Calculated properties

Formula; Symmetry; Case; Theory; Remark; Result; lab value
ZrIr4Sn6; I-42m; -; r²SCAN; -; atomic volume 21 A^3/atom; -
IrRh₃P₈; No. 1; -; HSE06; -; "density ρ 6.993 g/cm3; mean nearest-neighbor separation 2.239 Å; unit-cell edge length a 5.719 Å; unit-cell parameter b 5.776 Å; lattice parameter c 5.820 Å; average nearest-neighbor distance around Rh (CN = 6) 2.352 Å"; -
orthorhombic perovskite potassium metaniobate; -; Hf_K defect, dopant: Hf, 25%; TASK; doubtful; total spin magnetic moment of the cell 3 μB; -
Zr6CN2; P-31m; neutral N vacancy, 27-atom cell, from the pure elements; r²SCAN; -; energy of formation 4.4 eV; -
Fr₂ScAgCl₆; No. 225; -; PBEsol; -; "C44 12.39 GPa; Poisson's ratio (Voigt–Reuss–Hill average) 0.343; longitudinal acoustic velocity (polycrystalline average) 3.106 km s⁻¹; polycrystalline shear wave velocity 1.518 km s⁻¹; θ_D from the mean sound velocity 167.4 K"; -
B19 TiPd; Pmma; Pt substituting for Pd, 1 in 16; r2SCAN+SOC; -; density of states N(E) averaged over approximately E_F ± 0.4 eV 1.058 states/eV per atom; -
MgInVO₄; No. 74; Cd_In defect, 1/4 substitution; PBEsol; -; ΔE_sub 0.7 eV; -
Rb₂CdF₂Cl₂; No. 139; (100) face, 6.9-Å-thick slab; HSE06; -; E_vac − E_VBM 6.8 eV; -
LiBaAs; No. 187; -; PBEsol; -; "calculated largest energy gap near the Fermi level 0.527 eV; calculated energy gap between occupied and unoccupied states 0.527 eV"; -
SrMgBiI; R-3m; sheet, 2 layers; rVV10; -; electron affinity χ 3.8 eV; -
MgIn₇La₄Pt₂Li₂; No. 1; -; HSEsol; doubtful: it includes the strain energy of another functional's geometry; alloy formation enthalpy from the Amm2 parent compounds Mg₄La₂PtLi and In₄La₂PtLi -10.80 meV/atom; -
CsPO₂H₂; No. 62; -; HSE06; -; calculated minimum vertical band gap 6.731 eV; -
Fe₃Ni₄Ga; No. 139; -; PBEsol; -; "density of states N(E) averaged over approximately E_F ± 0.4 eV 0.837 states/eV per atom; electron spin polarization in an energy window around E_F -43.33 %; highest spin magnetic moment among all atomic sites 2.523 μB"; -
V₂MoFe; No. 225; (110) face, 4.1-Å-thick slab; HSE06; -; density of states N(E) averaged over approximately E_F ± 0.2 eV 0.816 states/eV per atom; -
UCu₂Si₂; No. 139; -; HSE06; -; calculated band gap 0.0 eV; band gap 0 eV (a metal, no gap)
Sc₆Ge₂PTe₃; No. 12; -; HISS; -; calculated band gap 0.0 eV; -